PET-OMat-S (machine-learned potential) predicts that Al₂YLaO₆ in Imm2, orthorhombic (uniaxial [100] strain of -1.6%) has a volume of 10.7 Å³/atom.
DFT-r2SCAN predicts that ZrTa2NiSi4 in Pmm2 (at 3 GPa) has a volume of 14.9 Å³/atom.
PET-OMAD-S (machine-learned potential) gives Hg₄BeS₅ in P3m1, trigonal a volume of 23.0 Å³/atom.
DFT-r2SCAN gives Hg₂MgTe₃ in P3̄m1, trigonal a volume of 28.0 Å³/atom.
MACE-MPA-0 (machine-learned potential) gives Ni₄ZrHf₂P₄ in I4̄2m, tetragonal a volume of 14.7 Å³/atom.
DFT (LDA) gives C₁₈H₁₀Te₄ in P1̄, triclinic a volume of 11.5 Å³/atom.
DFT (LDA) predicts that C26H18N4Ni in Cmc21 (at 1.5 GPa) has a volume of 8.0 Å³/atom. When C26H18N4Ni (Cmc21) at ambient pressure is measured, the volume is 9.38 Å³/atom (150 K, diffraction).
CHGNet 0.3.0 (machine-learned potential) predicts that MoB-type tungsten monoboride has a volume of 10.6 Å³/atom. Experiment gives it a volume of 10.27 Å³/atom (diffraction).
SevenNet-0 (machine-learned potential) gives Na4CdAs2 in R-3m a volume of 29.2 Å³/atom.
DFT-PBEsol predicts that W2Ru3Ni in Cm has a volume of 13.8 Å³/atom.
DFT-r2SCAN gives Mo₃V in Fm3̄m, cubic a volume of 15.1 Å³/atom.
PET-OMat-S (machine-learned potential) gives Sc₄La₂As₂S in Cm, monoclinic (biaxial ε∥ = -2.4%, (001) plane) a volume of 23.5 Å³/atom.
DFT-PBEsol predicts that Al₇Co₅ in Amm2, orthorhombic has a volume of 12.5 Å³/atom.
DFT-r2SCAN gives W3Si5C8 in P3m1 a volume of 11.3 Å³/atom.
PET-OMat-S (machine-learned potential) gives manganese tetraboride in Pnnm, orthorhombic (uniaxial [100] strain of +2.25%) a volume of 7.3 Å³/atom. Measurements on unstrained MnB4 (C2/m) find a volume of 7.33 Å³/atom (diffraction).
DFT-PBEsol predicts that LaCrH6 in R-3m has a volume of 9.0 Å³/atom.
DFT-HSE06 predicts that NiW₅Nb₆ in Immm, orthorhombic has a volume of 16.3 Å³/atom.
rev-vdW-DF2 predicts that Sc3SbSe2Te4 in Pm has a volume of 28.2 Å³/atom.
PET-OMat-S (machine-learned potential) predicts that ordered Si₀.₅Ge₀.₅ in P4̄m2, tetragonal has a volume of 22.0 Å³/atom.
DFT-PBEsol predicts that higher manganese silicide Mn₄Si₇ (uniaxial [001] strain of +0.8%) has a volume of 11.7 Å³/atom. In experiments on unstrained Mn4Si7 (P-4c2), the volume is 12.16 Å³/atom (diffraction).
DFT-PBEsol gives CuPt₄Ba₂Ge₃ in P4̄m2, tetragonal a volume of 20.0 Å³/atom.
DFT-PBEsol gives KBaSb in P-62m a volume of 39.3 Å³/atom.
DFT-r2SCAN predicts that Hg₃CdSTe₃ in Amm2, orthorhombic (biaxial ε∥ = +1%, (001) plane) has a volume of 33.1 Å³/atom.
optB88-vdW predicts that InPtTi₆ in Pm3̄, cubic (at p = 1.5 GPa) has a volume of 16.6 Å³/atom.
DFT-PBEsol gives Ir₅MnV₄ in P4/mmm, tetragonal a volume of 13.3 Å³/atom.
r²SCAN+D3(BJ) predicts that Cu₃CS₄ in I4̄2m, tetragonal has a volume of 15.1 Å³/atom.
DFT-PBEsol predicts that AlCoCr in I4mm, tetragonal has a volume of 11.5 Å³/atom.
DFT-PBEsol predicts that NiScO₃ in Pnma, orthorhombic has a volume of 9.4 Å³/atom.
PET-MAD-S 1.6 (machine-learned potential) predicts that Mo3Te4 in R-3 (-1% uniaxial strain along [0001]) has a volume of 26.3 Å³/atom. In experiments on unstrained Mo3Te4 (R-3), the volume is 24.94 Å³/atom (293 K, diffraction).
DFT-PBEsol predicts that Al₂FeSc in Cmcm, orthorhombic (alternating spin-up and spin-down (100) planes) has a volume of 15.6 Å³/atom.
DFT-r2SCAN gives cadmium hafnate in R3̄, rhombohedral (at p = 6 GPa) a volume of 12.7 Å³/atom.
GAM gives MgCl2 in Fm-3m a volume of 21.9 Å³/atom. Experiment gives MgCl2 (P-3m1) a volume of 22.68 Å³/atom (diffraction).